Calculated properties

r2SCAN+rVV10 predicts that the (102) surface of AgCu2AsTe4 in I-42m has a specific surface energy of 0.41 J/m2.

r2SCAN predicts that a (01-13)-oriented V2C surface in P-3m1 has a specific surface energy of 3.04 J/m2.

r2SCAN predicts that GdSn in Cmcm has a formation energy of -0.81 eV atom⁻¹.

r2SCAN predicts that YCoGe2 in Cmcm has a formation energy of -0.61 eV atom⁻¹.

HSE06 gives Ho2GeCl2 in P-3m1 (remark: 4f moments left out) a net magnetic moment μ of 0.00 μ_B/atom.

HSE06 gives PtS in P4_2/m a theoretical minimum vertical gap between the valence and conduction bands of 1.36 eV and a theoretical band-gap energy (incl. SOC) of 1.19 eV. Measurements on PtS (P42/mmc) find an optical gap of 0.8 eV (298 K) and a band gap of 0.64 eV (thermal gap).

r2SCAN predicts that a (11-20)-oriented Zr3O surface in P6_322 has a specific surface energy of 1.87 J/m2.

r2SCAN with the coupling to phonons predicts that Ho2Ga3Si in P6/mmm (spin-orbit: if heavy) has a r2SCAN electronic specific heat coefficient γ, including any spin-orbit correction of 5.44 mJ/(mol K²).

r2SCAN gives Ti7NbN8 in Fm-3m a 300 K resistivity of 8-nm-wide square nanowires from r2SCAN, corrected for spin-orbit interaction where applicable of 30.5 μΩ cm, an electron transport relaxation time τtr at 300 K (Drude model, r2SCAN, incl. any SOC correction) of 3.9 fs, a Ziman resistivity ρe-ph at T = 77 K (r²SCAN plus SOC correction, if any) of 2.62 μΩ cm, a bare plasma frequency from the r2SCAN functional, after any correction for spin-orbit effects of 6.99 eV, a temperature coefficient of the phonon-limited resistivity at 300 K of 0.410 % per K and a maximum-to-minimum directional resistivity ratio from r2SCAN with any spin-orbit coupling correction of 1.00.

r2SCAN, for the best-conducting or the mean polarisation predicts that TaCo4Ga3 in I4/mmm (remark: above a zero of ε1 at 1.01 eV that is too damped to count) has a lowest plasmon energy for the most conductive or the average polarisation of 19.76 eV.

r2SCAN gives YZnGa in P6_3/mmc a theoretical VBM–CBM gap of 0.00 eV.

r2SCAN predicts that Ti4Fe2As3 in Amm2 has a largest local moment of 2.36 Bohr magnetons, a magnetisation μ0M of 0.00 T, an abs(P(EF)) of 0.00 % and an energy change from FM to the most stable non-FM ordering of -106 meV per magnetic atom.

r2SCAN predicts that Sc3AsS2 in Immm has a 300 K resistivity of 8-nm-wide square nanowires from r2SCAN, corrected for spin-orbit interaction where applicable of 30.8 μΩ cm, an electron transport relaxation time τtr at 300 K (Drude model, r2SCAN, incl. any SOC correction) of 7.8 fs, a Ziman resistivity ρe-ph at T = 77 K (r²SCAN plus SOC correction, if any) of 2.73 μΩ cm, a bare plasma frequency from the r2SCAN functional, after any correction for spin-orbit effects of 5.30 eV, a temperature coefficient of the phonon-limited resistivity at 300 K (r2SCAN, with any spin-orbit correction) of 0.376 % per K and a maximum-to-minimum directional resistivity ratio from r2SCAN with any spin-orbit coupling correction of 1.08.

r2SCAN predicts that Mo3Zn3N in Fd-3m has a D_calc of 9.28 g/cm^3, an energy relative to the most stable decomposition products of -26 meV atom⁻¹, an E_coh of 3.95 eV atom⁻¹ and a density of states at the Fermi energy of 0.54 per eV per atom.

r2SCAN predicts that marcasite-type NiSb2 has a shear modulus of 49 GPa and a Young's modulus E of 126 GPa.

r2SCAN gives Mn5O8 in C2/m (remark: without LO-TO splitting) a top zone-centre optical mode of 688 1/cm.

r2SCAN gives tetragonal LiYF4 an average volume per atom of 11.9 Å³ per atom. When it is measured, the volume is 11.93 Å³/atom (diffraction).

TASK gives ordered AgGa0.5Al0.5O2 in P-3m1 a theoretical min. direct gap minus Eg (TASK mGGA) of 1.21 eV.

r2SCAN+U predicts that Ruddlesden-Popper K3Ni2F7 has a largest local moment of 1.73 Bohr magnetons, a magnetisation μ0M of 0.00 T and an energy change from FM to the most stable non-FM ordering of -60 meV per magnetic atom.

r2SCAN gives Bi5Ru2O12 in C2/m a formation energy of -1.24 eV atom⁻¹.

Eliashberg theory (on r2SCAN's linear response, with PBEsol's spin-orbit correction) gives Hf7Rh3 in P4/mmm (spin-orbit: if heavy) a Tc from the isotropic Eliashberg equations using r2SCAN with any SOC correction applied of 3.6 K, an anisotropic Eliashberg Tc (r2SCAN, with any spin-orbit correction) of 4.1 K, a r2SCAN e-ph coupling parameter λ (incl. SOC correction, if any) of 0.70, an ω_log (r2SCAN, with any SOC correction) of 12.3 meV, a r2SCAN electronic specific heat coefficient γ, including any spin-orbit correction of 35.38 mJ/(mol K²) and a r2SCAN London penetration depth λL in the clean limit, including any SOC correction of 72 nm.

r2SCAN gives Au5ZnIn in Cmcm a shear modulus of 25 GPa and a Young's modulus E of 71 GPa.

HSE06 with independent particles gives CuMnBr4 in I-4 (wavelength: 193) a HSE06 absorption coefficient at 193 nm of 35.953 per μm and a HSE06 high-frequency dielectric constant in the independent-particle approximation of 3.74.

Boltzmann equation in r2SCAN+U, with Te's mass set to 52 gives inverse trirutile Cr2TeO6 (temperature: 300, mass of: Te, mass: 52.0) a mean relative phonon linewidth at 300 K (BTE, r2SCAN+U, one element's mass changed) of 0.50 %, an interband tunnelling share of the lattice thermal conductivity at 300 K (Boltzmann equation, r²SCAN+U, modified mass for one element) of 1.00 %, a ratio of four-phonon to total scattering for heat-transporting modes at T = 300 K in an r2SCAN+U BTE calculation with the mass of one atomic species altered of 4.0 % and a mean free path Λ50 at which the normalised cumulative κ_lat reaches 0.5 (r²SCAN+U BTE, one element's mass modified, T = 300 K) of 89.9 nm.

r2SCAN gives Tc3Co in P6_3/mmc a formation energy of 0.00 eV atom⁻¹.

Boltzmann equation in r2SCAN+rVV10 predicts that ordered CdTe0.2S0.8 in I-4m2 has a coherence fraction κC/(κP + κC) at 300 K from r2SCAN BTE calculations of 3.10 %, a ratio of maximum to minimum directional lattice thermal conductivity at 300 K from the Boltzmann transport equation with the r2SCAN functional of 1.62, a lattice thermal conductivity along the least conductive direction at 300 K (BTE, r2SCAN) of 2.46 W/mK, a mean ratio of phonon line width to phonon frequency at 300 K (DFT-BTE, r2SCAN) of 1.53 % and a lattice thermal conductivity (κxx + κyy + κzz)/3 at 300 K (r2SCAN, BTE) of 3.48 W/mK.

Boltzmann equation in r2SCAN gives LiLa2NbO6 in P2_1/c a coherence fraction κC/(κP + κC) at 300 K from r2SCAN BTE calculations of 25.00 %, a ratio of maximum to minimum directional lattice thermal conductivity at 300 K from the Boltzmann transport equation with the r2SCAN functional of 1.39, a lattice thermal conductivity along the least conductive direction at 300 K (BTE, r2SCAN) of 1.63 W/mK, a mean ratio of phonon line width to phonon frequency at 300 K (DFT-BTE, r2SCAN) of 5.50 % and a r2SCAN direction-averaged lattice thermal conductivity κL at 300 K of 2.02 W/mK.

r2SCAN predicts that Cu2HgSiTe2Se2 in Fmm2 has a D_calc of 6.32 g/cm^3 and an E_coh of 3.05 eV atom⁻¹.

a photodiode's simulation (drift-diffusion, with HSE06's gap and AMSET on r2SCAN's bands) predicts that Sr4CaO5 in I4/m (wavelength: 266, thickness: 2000, diameter: 50, bias: 3, gap: HSE06, bands: semilocal) (remark: for evenly absorbed light, since the calculation absorbs none) has a photodiode 3 dB bandwidth of 0.70 GHz and a J_sat of 293.5 A/cm².

HSE06 gives ZnNiSi2O6 in C2/c a phonon MFP at 50% of cumulative κL at 300 K from the HSE06 Boltzmann transport equation of 27.5 nm and a Γ_4ph/Γ_total of heat-carrying modes (300 K, BTE, HSE06) of 7.7 %.

r2SCAN+rVV10 gives BiTa3O9 in Pnma a D_calc of 9.52 g/cm^3, an energy relative to the most stable decomposition products of 8 meV atom⁻¹ and an E_coh of 6.92 eV atom⁻¹.

r2SCAN+rVV10 predicts that CuAsO4 in C2/c has a highest AO figure of merit for longitudinal acoustic waves of 44.43 10⁻¹⁵ s³/kg, a maximum n⁷p²/(ρv) for Brillouin scattering of 1167 10⁻⁹ m² s/kg, a pressure coefficient of the mean refractive index of 15.66 10⁻³ per GPa and a max. stress optical coefficient (SOC) of 70.5 per TPa.